B2NAs [P-4m2] | LDA | cell volume per atom: 9.3 Å3/atom
osbornite (titanium nitride), under 1.5 GPa | GFN1-xTB (tight binding) | cell volume per atom: 9.1 Å3/atom; vs observed: TiN (Fm-3m) at ambient pressure: volume 9.49 Å³/atom (diffraction)
CrPb2 [P6222] | SevenNet-l3i5 (machine-learned potential) | cell volume per atom: 26.0 Å3/atom
ordered Mg0.5Zn0.5O [P-6m2], [1-100] axis strained uniaxially by +1% | PET-OMat-S (machine-learned potential) | cell volume per atom: 11.6 Å3/atom
CrMo [Pm-3m] | PET-OMAD-S (machine-learned potential) | cell volume per atom: 13.3 Å3/atom
GaBPSb [P3m1] | PBEsol | cell volume per atom: 18.9 Å3/atom
α-zirconium | PET-OMAD-S (machine-learned potential) | cell volume per atom: 22.5 Å3/atom; vs observed: volume 23.28 Å³/atom (diffraction)
NaNCO [R3m], (0001) in-plane biaxial strain of +1.5% | r2SCAN | cell volume per atom: 14.1 Å3/atom; vs observed: unstrained NaNCO (R3m): volume 13.93 Å³/atom (diffraction)
YCo2Si2 [I4/mmm] | LDA | cell volume per atom: 13.8 Å3/atom
alpha-calcium, under 1 GPa | PBEsol | cell volume per atom: 38.5 Å3/atom; vs observed: Ca (Fm-3m) at ambient pressure: volume 43.34 Å³/atom (diffraction)
γ-titanium aluminide, (001) in-plane biaxial strain of +3% | PBE | cell volume per atom: 16.6 Å3/atom
argutite (germanium dioxide), (001) in-plane biaxial strain of -0.5% | PET-OMAD-S (machine-learned potential) | cell volume per atom: 9.4 Å3/atom; vs observed: unstrained GeO2 (P42/mnm): volume 9.22 Å³/atom (diffraction)
fluorite-type PtGa2, (110) in-plane biaxial strain of +1% | PBEsol | cell volume per atom: 17.4 Å3/atom; vs observed: unstrained PtGa2 (Fm-3m): volume 17.21 Å³/atom (diffraction)
K2Pt [Fm-3m] | PET-OMAD-S (machine-learned potential) | cell volume per atom: 34.9 Å3/atom
Nb7Au [Im-3m] | PBEsol | cell volume per atom: 17.3 Å3/atom
HfRh3 [Pm-3m] | r2SCAN | cell volume per atom: 15.0 Å3/atom; vs observed: volume 14.96 Å³/atom (diffraction)
AuIn2 [Fm-3m] | PBEsol | cell volume per atom: 23.3 Å3/atom; vs observed: volume 22.91 Å³/atom (diffraction)
rock-salt sodium fluoride | LDA | cell volume per atom: 11.6 Å3/atom; vs observed: volume 12.44 Å³/atom (303 K, diffraction)
Zr2TaNbN4 [P-6m2] | r2SCAN | cell volume per atom: 11.3 Å3/atom
B2 RuAl [Pm-3m] | LDA | cell volume per atom: 12.9 Å3/atom; vs observed: volume 13.39 Å³/atom (diffraction)
SbGaP2 [R3m] | PW91 | cell volume per atom: 27.3 Å3/atom
Na2Li [I4/mcm] | PBEsol+D3(BJ) | cell volume per atom: 28.7 Å3/atom
Sr3CaTe4 [Pm-3m] | PBEsol | cell volume per atom: 34.9 Å3/atom
MoRuN [P4/nmm] | PET-OMat-S (machine-learned potential) | cell volume per atom: 11.6 Å3/atom